At the r2SCAN level, Li6CuB4O10 in No. 2 (remark: without LO-TO splitting) shows a highest optical phonon frequency at Γ of 1518 1/cm.
According to r2SCAN+rVV10, Bi2Sn2Te5 in No. 164 (remark: without LO-TO splitting) has a highest optical phonon frequency at Γ of 142 1/cm.
At the r2SCAN level, NaTiO(AsO4) in No. 14 (remark: without LO-TO splitting) shows a highest optical phonon frequency at Γ of 950 1/cm.
According to r2SCAN, SnMoO4 in No. 109 (remark: without LO-TO splitting) has a highest optical phonon frequency at Γ of 734 1/cm. As measured, SnMoO4 (P213) has a highest zone-centre phonon of 911 cm⁻¹ (nanostructure, Raman).
According to r2SCAN+U+rVV10, CoTa2F12 in No. 2 (remark: without LO-TO splitting) has a highest optical phonon frequency at Γ of 736 1/cm.
According to r2SCAN+U, Mg5Ni3O8 in No. 166 (remark: without LO-TO splitting) has a highest optical phonon frequency at Γ of 579 1/cm.
At the r2SCAN+rVV10 level, La4N2Se3 in No. 12 (remark: without LO-TO splitting) shows a highest optical phonon frequency at Γ of 571 1/cm.
At the r2SCAN+rVV10 level, BiBr2Cl in No. 12 (remark: without LO-TO splitting) shows a highest optical phonon frequency at Γ of 213 1/cm.
At the r2SCAN level, CaIrSiO6 in No. 163 (remark: without LO-TO splitting) shows a highest optical phonon frequency at Γ of 760 1/cm.
At the r2SCAN level, potassium hexafluoroantimonate in No. 132 (remark: has imaginary modes; without LO-TO splitting) shows a highest optical phonon frequency at Γ of 685 1/cm.
According to r2SCAN, RbBe2PH2 in No. 63 (remark: without LO-TO splitting) has a highest optical phonon frequency at Γ of 1439 1/cm.
According to r2SCAN, CdGaPS in No. 160 (remark: without LO-TO splitting) has a highest optical phonon frequency at Γ of 342 1/cm.
According to r2SCAN, FeSi-type ruthenium monosilicide (remark: without LO-TO splitting) has a highest optical phonon frequency at Γ of 446 1/cm.
According to r2SCAN+U, Nb9MoO25 in No. 5 (remark: without LO-TO splitting) has a highest optical phonon frequency at Γ of 940 1/cm.
At the r2SCAN level, Zn3ScAlO6 in No. 160 (remark: without LO-TO splitting) shows a highest optical phonon frequency at Γ of 710 1/cm.
At the r2SCAN level, HfPdAs in No. 189 (remark: without LO-TO splitting) shows a highest optical phonon frequency at Γ of 243 1/cm.
According to r2SCAN, NaPTeO5 in P-1 (remark: without LO-TO splitting) has a highest optical phonon frequency at Γ of 1174 1/cm.
According to r2SCAN+U, CuCr3O8 in No. 12 (remark: without LO-TO splitting) has a highest optical phonon frequency at Γ of 949 1/cm.
At the r2SCAN level, CaAgF4 in No. 140 (remark: without LO-TO splitting) shows a highest optical phonon frequency at Γ of 455 1/cm.
At the r2SCAN+U level, NaVH3BP2O10 in No. 15 (remark: has imaginary modes; without LO-TO splitting) shows a highest optical phonon frequency at Γ of 3575 1/cm.
At the r2SCAN+U level, Fe2HfF8 in No. 121 (remark: without LO-TO splitting) shows a highest optical phonon frequency at Γ of 616 1/cm.
At the r2SCAN+rVV10 level, K2AgVSe4 in No. 70 (remark: has imaginary modes; without LO-TO splitting) shows a highest optical phonon frequency at Γ of 373 1/cm.
According to r2SCAN, GaAl3N4 in No. 6 (remark: without LO-TO splitting) has a highest optical phonon frequency at Γ of 749 1/cm.
According to r2SCAN, BaPdRhO6 in No. 149 (remark: without LO-TO splitting) has a highest optical phonon frequency at Γ of 650 1/cm.
According to r2SCAN+rVV10, RbAu3Se2 in No. 164 (remark: without LO-TO splitting) has a highest optical phonon frequency at Γ of 245 1/cm.
At the r2SCAN+U level, CuCoAlO4 in No. 91 (remark: without LO-TO splitting) shows a highest optical phonon frequency at Γ of 707 1/cm.
At the r2SCAN level, HfZr2Ni4Sb4 in No. 121 (remark: without LO-TO splitting) shows a highest optical phonon frequency at Γ of 246 1/cm.
According to r2SCAN+U+rVV10, MnTa2F12 in No. 2 (remark: without LO-TO splitting) has a highest optical phonon frequency at Γ of 731 1/cm.
At the r2SCAN level, AgHg2BS4 in No. 31 (remark: without LO-TO splitting) shows a highest optical phonon frequency at Γ of 624 1/cm.
At the r2SCAN level, Hf3O3N2 in Cmc21 (remark: without LO-TO splitting) shows a highest optical phonon frequency at Γ of 821 1/cm.
At the r2SCAN+rVV10 level, beta-ReCl4 in P2/c (remark: without LO-TO splitting) shows a highest optical phonon frequency at Γ of 392 1/cm.
At the r2SCAN level, Mg5Pd10Si16 in No. 216 (remark: without LO-TO splitting) shows a highest optical phonon frequency at Γ of 489 1/cm.